| crystal | symmetry | system | expt. | functional | calculated VBM–CBM gap [eV] |
|---|---|---|---|---|---|
| La4Mn3FeSi4 | Pmm2, #25 | biaxially strained by +3% in the (001) plane | - | PW91 | 0.00 |
| Se | C2/m, #12 | at 4.5 gigapascals | Se (trigonal) at ambient pressure: band gap = 1.8 eV (300 K, direct) | HSE06 | 0.00 |
| ZrTiO4 | I-4m2, #119 | - | ZrTiO4 (alloy, Pbcn): band gap = 3.65 eV (diffuse reflectance at room temperature) | PBEsol | 2.29 |
| InAlP2 | P-4m2, #115 | +1% [001] uniaxial strain, lateral dimensions fixed | In0.5Al0.5P (zincblende random alloy, F-43m): smallest direct gap = 2.6 eV (film, low-temperature optical absorption) | PBE0@PBE | 2.89 |